When NiGa2Se4 (#121) is calculated with PET-OMat-S (machine-learned potential), the formation energy from the elements is -0.4 eV/atom.
We ran PBEsol+DMFT on CaTi2N3 (#71) and found that its maximum PM-phase persistent d-shell moment is 0.087 μB, its highest instantaneous on-site magnetic moment of the d electrons is 1.384 μB and its quasiparticle mass renormalisation is 1.134.
When Be4ZrTi (Immm) (+1% biaxial strain in the (001) plane, other dimensions held) is calculated with HSE, the lowest optical-branch frequency at the BZ center (negative for an imaginary mode) is 103.7 cm-1.
We ran r²SCAN on Ga2AlBN4 (R3m) and found that its lowest optical-branch frequency at the BZ center (negative for an imaginary mode) is 105.1 cm-1.
When CdZnGe2Sb4 (#82) is calculated with r²SCAN, the mean atomic volume is 30 Å³ per atom.
When InGa2AlAs4 (#82) is calculated with GGA-PBEsol (remark: without LO-TO splitting), the highest-frequency Γ mode without LO–TO splitting is 339 cm-1.
We ran GGA-PBEsol on Sr2Au3Si (#25) and found that its polycrystalline longitudinal sound velocity is 3.286 km s⁻¹, its speed of sound (shear waves, polycrystal) is 1.733 km s⁻¹ and its Debye temperature Θ_D from the average sound velocity is 200.4 K.
We ran LDA on ZnGeSe3 (#148) (remark: doubtful: it relaxed to a cell whose proportions differ from the given one's by over 8%; without LO-TO splitting) and found that its highest-frequency Γ mode without LO–TO splitting is 261 cm-1.
We ran HSE on LaSr4 (#166) and found that its mean atomic volume is 51 Å³ per atom.
When SrTiNiAs2 (#119) is calculated with GGA-PBEsol, the density of states N(E) averaged over approximately E_F ± 0.2 eV is 0.231 states/eV per atom, the Hill shear modulus is 32.06 GPa, the E_Hill is 83.78 GPa, the single-crystal elastic constant C11 is 130.8 GPa, the single-crystal elastic constant C12 is 55.28 GPa and the single-crystal elastic constant C13 is 51.57 GPa.
When Bi2Sn2O7 (C2/m) is calculated with GGA-PBEsol, the static relative permittivity is 20.
When Ca2PF (#59) (+2% isotropic strain within the (001) plane) is calculated with MS1, the E_strain is 5.699 meV per atom and the direction-averaged in-plane stress σ_ip (positive for tension) is 2.119 GPa.
When NiCu3 (#221) (lattice fixed to that of PtCu3) is calculated with LDA, the density of states N(E) averaged over approximately E_F ± 0.2 eV is 0.650 states/eV per atom, the mean magnitude of the group velocity on the Fermi surface is 4.076 10⁵ m/s and the maximum site-projected spin moment is 0.000 μB.
When SrHN (#107) is calculated with optB88-vdW, the average electron effective mass is 0.29 m0.
When MgAl2O4 spinel (#227) (+1.2% strain applied along the [111] axis) is calculated with r²SCAN, the unit-cell parameter a is 8.105 Å, the density ρ is 3.550 g/cm³, the mean nearest-neighbour (NN) spacing is 1.924 Å, the d_min(Al–first shell) is 1.916 Å, the d_max from Al to its first coordination shell is 1.925 Å and the mean ε_trans is -0.226 %. In experiments on unstrained MgAl2O4 (spinel, Fd-3m), a = 8.08 Å (299 K, X-ray diffraction) and the density is 3.55 g/cm³.
When Sn2Pb2S3Se (Cm) is calculated with LDA (remark: doubtful: it includes the strain energy of another functional's geometry), the excess enthalpy over a mechanical mixture of C2/m Pb4S3Se and C2/m Sn4S3Se is 3.136 meV per atom.
We ran BEEF-vdW on RuAuO3 (#47) and found that its mean atomic volume is 13 Å³ per atom.
When Sn2O3 (#12) (-2% isotropic strain within the (001) plane) is calculated with r2SCAN+D3(BJ), the unit-cell parameter a is 14.28 Å, the unit-cell edge length b is 3.150 Å, the unit-cell edge length c is 7.835 Å, the density ρ is 6.220 g/cm³, the mean nearest-neighbour (NN) spacing is 2.064 Å and the d_min(O–first shell) is 2.037 Å.
When γ-InSe (pressurized to 4 GPa) is calculated with rev-vdW-DF2, the mean atomic volume is 27 Å³ per atom.
When TiVC (P4/nmm) is calculated with MACE-MPA-0 (machine-learned potential), the mean atomic volume is 12 Å³ per atom.
We ran vdW-DF-cx on K4TeSe (#123) and found that its average electron effective mass is 0.30 m0.
We ran GGA-PBEsol on CdAl2Te2Se2 (#5) and found that its average electron effective mass is 0.19 m0.
We ran PBEsol+SOC on MnCr7 (I4/mmm) (remark: doubtful: the run may have ended in a false, metastable or unconverged electronic or spin state) and found that its density of states N(E) averaged over approximately E_F ± 0.2 eV is 1.214 states/eV per atom and its maximum site-projected spin moment is 0.016 μB.
We ran GGA-PBEsol on PbZn3S4 (#121) and found that its relative permittivity ε_r (electronic contribution, averaged over directions) is 6.901 and its polarization-averaged long-wavelength refractive index is 2.627.
When K2OsO2BrCl3 (Fmm2) is calculated with r2SCAN+D3(BJ)-ATM (remark: doubtful), the average electron effective mass is 5.44 m0.
When AlBN2 (#8) (+0.5% isotropic strain within the (100) plane) is calculated with MN15, the computed direct band gap is 6.313 eV.
When Al5P2As2Sb (R3m) is calculated with r2SCAN+SOC, the hole effective mass (harmonic mean over directions) is 0.277 m0.
When Mg2Zn2S3Te (R3m) (+0.75% biaxial strain in the (0001) plane) is calculated with r²SCAN, the lowest optical-branch frequency at the BZ center (negative for an imaginary mode) is 35.39 cm-1.
When Nb4Se3S5 (#8) is calculated with r2SCAN+D3(BJ), the average distance from Se to its 3 nearest neighbors is 2.599 Å and the average distance from S to its 3 nearest neighbors is 2.473 Å.
When CuBS2 (I-42d) (+0.75% biaxial strain in the (100) plane) is calculated with PBEsol+D3(BJ), the computed band gap is 1.9 eV. When unstrained CuBS2 (I-42d) is measured, the band gap is 3.61 eV (powder, UV-Vis diffuse reflectance).
We ran GGA-PBEsol on Hg3STe2 (Imm2) and found that its lowest optical-branch frequency at the BZ center (negative for an imaginary mode) is 20.04 cm-1.
When Na2RuO2Cl4 (#139) is calculated with GGA-PBEsol (remark: doubtful), the hole effective mass (harmonic mean over directions) is 2.084 m0.